crystal, space group, system, expt., functional, result
ordered Mg0.4Zn0.6O, #160, -, -, vdW-DF2, formation energy -2.41 eV per atom
simple cubic Bi, -, -, -, PBE, density of states within about 0.2 eV of the Fermi level 0.589 states/eV per atom; mean Fermi velocity 15.93 10⁵ m/s
ordered Ge0.5Si2.5N4, #82, "under uniaxial strain of +1.5% in the [110] direction, other dimensions fixed", -, GFN1-xTB (tight binding), mean electron effective mass 0.91 electron masses
SiWO5, #38, -, -, PBEsol, density of states within about 0.4 eV of the Fermi level 0.160 states/eV per atom
As2SeTe2, -, two-dimensional (2D) nanosheet, -, PBEsol, mean distance to the nearest neighbour 2.788 Å; height between the outermost atoms 6.559 Å; lattice constant a 3.918 Å; mean distance from the As site to its 6 nearest neighbours 2.794 Å
TiCoNiGa, #99, -, -, PBE, formation energy -0.42 eV per atom
MnNiSeTe, #156, -, -, PBE, net magnetic moment 0.80 μB per atom
InGaAlN3, #44, -, -, MACE-MPA-0 (machine-learned potential), lowest optical phonon at the zone centre (negative if imaginary) -168.8 cm⁻¹
1T-TaSe2, #164, "biaxial ε_∥ = -3%, (0001) plane", unstrained TaSe2 (P63/mmc): volume 21.67 Å³/atom (diffraction), LDA, volume 19.5 Å³ per atom
ordered Ga0.5Al0.5As, #156, "biaxial ε_∥ = -2%, (0001) plane", -, AM05, lowest optical phonon at the zone centre (negative if imaginary) 60.76 cm⁻¹
Ag3Co3Sn2, #99, -, -, PBEsol, density 9.972 g/cm³; mean distance to the nearest neighbour 2.613 Å; lattice constant a 4.020 Å; lattice constant c 7.603 Å; mean distance from the Co site to its first shell of neighbours 2.697 Å
HfZr2SnS8, #82, at p = 4 GPa, -, HSE06@PBE, computed band gap 1.90 eV